DFT results

When TiWNiAl₅ intermetallic (P2) (+3% uniaxial deformation along [010]) is calculated with r2SCAN, the longest distance from Ni to its first shell of neighbours is 2.889 Å and the mean transverse strain is -0.494 %.
We ran rMS-RPBEl on Ni8N (Fm-3m) (+0.5% uniaxial strain along [001]) and found that its magnetic moment is 0.36 μB/atom.
When Ni₂RuTaO₆ (nickel ruthenium tantalum oxide) (R3) is calculated with LAK, the density of states within about 0.2 eV of the Fermi level is 0.425 states/eV per atom, the spin polarisation near the Fermi level is -99.98 % and the largest spin moment on one atom is 1.650 μB.
When InAlPSb (Pmmm) is calculated with mBEEF (remark: doubtful), the mean Fermi velocity is 8.893 10⁵ m/s.
We ran HSE06 on BaMg₂P₂O₈ (P3̄) (biaxial ε∥ = -2%, (0001) plane) (remark: doubtful) and found that its hole mass (harmonic mean over directions) is 5.047 m_e.
We ran PBEsol on Heusler TiCu₂Al (biaxial ε∥ = -1.2%, (111) plane) and found that its density of states within about 0.2 eV of the Fermi level is 0.416 states/eV per atom, its mean Fermi velocity is 5.035 10⁵ m/s, its energy relative to the unstrained cell is 4.479 meV/atom and its mean in-plane stress, positive in tension is -4.151 GPa.
When In₃Ga₂BN₆ (P3m1) is calculated with HSE06, the calculated band gap is 0.86 eV.
When Mn2FeAl5 (Amm2) is calculated with SevenNet-l3i5 (machine-learned potential), the formation energy is -0.25 eV/atom.
When Ba₂BiNbO₆ (barium bismuth niobium oxide) (R3) is calculated with optB88-vdW, the electron effective mass is 2.00 m_e.
We ran MS0 on MgAl (C2/m) and found that its volume is 19.3 Å³/atom.
When CrCoGe (chromium cobalt germanide) (P6̄2m) is calculated with PET-OMat-S (machine-learned potential), the volume is 13.0 Å³/atom. When CrCoGe (P63/mmc) is measured, the volume is 12.43 Å³/atom (300 K, diffraction).
When C₃₂H₃₄N₂O₂S₂ (P1̄) (at 3 GPa) is calculated with r2SCAN+D3(BJ) (remark: doubtful), the electron effective mass is 1.75 m_e.